DFT results

SnGe4 (C2/m) by r2SCAN → average volume per atom 25.1 A^3/atom
BaSr4 (R-3m) by PET-MAD-S 1.6 (machine-learned potential) → average volume per atom 57.5 A^3/atom
CsCl-type AgLi by PBEsol → average volume per atom 15.0 A^3/atom [measured: volume 15.90 Å³/atom (diffraction)]
Ba4O12SnTi3 (R3m) by PBE → average volume per atom 13.8 A^3/atom
L10 AuCu (P4/mmm) by MACE-MPA-0 (machine-learned potential) → average volume per atom 15.1 A^3/atom [measured: volume 14.39 Å³/atom (diffraction)]
Hf2NbO16TaTi4 (Imm2) by PBEsol → average volume per atom 11.3 A^3/atom
BN (F-43m) by non-SCC DFTB+LJ (tight binding) → average volume per atom 6.7 A^3/atom [measured: volume 5.91 Å³/atom (diffraction)]
Al3InP2Sb2 (Pmm2) by PBE → average volume per atom 26.5 A^3/atom
CoIr2RuSi8 (Cmmm) by PBEsol → average volume per atom 14.5 A^3/atom
AlInPSb (Pmm2) by PET-OMat-S (machine-learned potential) → average volume per atom 27.5 A^3/atom
GeHfSi3Ti (C2) by PBE → average volume per atom 15.7 A^3/atom
CuAu-ordered AsGa2P by PBE+D3(BJ) → average volume per atom 21.9 A^3/atom
hcp Zn by CHGNet 0.3.0 (machine-learned potential) → average volume per atom 15.4 A^3/atom [measured: volume 15.21 Å³/atom (diffraction)]
NaCl-type LaS by r²SCAN+D3(BJ) → average volume per atom 25.1 A^3/atom [measured: volume 24.24 Å³/atom (diffraction)]
Nb3Ta (Fm-3m) by PBE → average volume per atom 18.1 A^3/atom
wurtzite InSb (P63mc) by PBEsol → average volume per atom 35.1 A^3/atom [measured: InSb (F-43m): volume 33.98 Å³/atom (diffraction)]